DFT results

* CdZnPt₈Co₂ (space group I4/mmm): HSE06 hybrid DFT energy of formation -0.40 eV per atom
* BaSrPt2Ge6 (space group Amm2), -0.5% uniaxial strain along [001]: GGA-PBEsol (remark: without LO-TO splitting) top optical phonon 239 cm⁻¹
* ZnBiS2I (space group C2/m): HSE06 hybrid DFT mean distance from the Zn site to its 6 nearest neighbours 2.696 Å
* PdIrBaO₆ (space group P312): GGA-PBEsol (remark: without LO-TO splitting) top optical phonon 669 cm⁻¹
* YScAg4 (space group C2/m): RPA@r2SCAN (remark: doubtful: it includes the strain energy of another functional's geometry) energy of formation -0.30 eV per atom
* Zn₂AuBa (space group R-3m): MACE-MPA-0 (machine-learned potential) energy of formation -0.39 eV per atom
* Al₂GaInP₄ (space group P-42m), uniaxially strained by +1.6% along [001]: PET-OMAD-S (machine-learned potential) (remark: without LO-TO splitting) top optical phonon 412 cm⁻¹
* Au₄Sr₄AsP₃ (space group Imm2): GGA-PBEsol transverse speed of sound in a polycrystal 1.755 km/s, elastic Debye temperature 201.4 K
* SnAlTe₃ (space group P-31m), +2% isotropic strain within the (0001) plane: rVV10 volume 34.1 Å³ per atom
* Cd2HgZnSe4 (space group R3m): r2SCANh computed band gap 1.02 eV
* RuAl (space group P4mm): GGA-PBEsol volume 13.4 Å³ per atom [lab value: RuAl (Pm-3m): volume = 13.39 Å³/atom (diffraction)]
* AuLiF₄ (space group C2/m): GGA-PBEsol static permittivity 7.9